When orthorhombic Fe<sub>3</sub>PtPd<sub>2</sub> (Cmmm) is calculated with r2SCAN, the volume per atom is 13.8 Å3/atom. When VZrS3Se (Cm) is calculated with r2SCAN+D3(BJ)-ATM, the volume per atom is 21.2 Å3/atom. We ran r2SCAN on trigonal Y<sub>3</sub>As<sub>2</sub>Bi (P-3m1) (+0.8% isotropic strain within the (0001) plane) and found that its volume per atom is 27.1 Å3/atom. When GeS2 (Fdd2) (-1.6% uniaxial strain along [010]) is calculated with HSE12s, the volume per atom is 28.2 Å3/atom. In the lab, unstrained GeS2 (Fdd2) shows a volume of 24.82 Å³/atom (diffraction). When rhombohedral In<sub>2</sub>Ga<sub>3</sub>As<sub>3</sub>Bi<sub>2</sub> (R3m) is calculated with r2SCAN+SOC, the volume per atom is 28.7 Å3/atom. When tetragonal ordered LaIn<sub>0.5</sub>Ga<sub>0.5</sub> (P4/mmm) is calculated with PBEsol, the volume per atom is 27.5 Å3/atom. We ran HSE06+D3 on beta-indium(II) selenide (+0.5% strain applied along the [11-20] axis) and found that its volume per atom is 30.3 Å3/atom. When tetragonal zinc orthosilicate (Zn<sub>2</sub>SiO<sub>4</sub>) (I-42m) is calculated with r2SCAN, the volume per atom is 12.3 Å3/atom. In experiments on Zn2SiO4 (R-3), the volume is 12.42 Å³/atom (diffraction). When La2Rh4NiPdB2 (I4/mmm) is calculated with HSE12, the volume per atom is 15.1 Å3/atom. When monoclinic CuHg<sub>2</sub>GaTe<sub>3</sub>S (Cm) is calculated with HSEsol, the volume per atom is 27.8 Å3/atom. When α-cristobalite SiO2 (P41212) (+1% uniaxial strain along [001]) is calculated with r2SCAN-L, the volume per atom is 14.0 Å3/atom. Experimentally, unstrained SiO2 (P41212) has a volume of 14.11 Å³/atom (10 K, diffraction). When Hg3STeSe (Cc) is calculated with PBEsol, the volume per atom is 29.3 Å3/atom.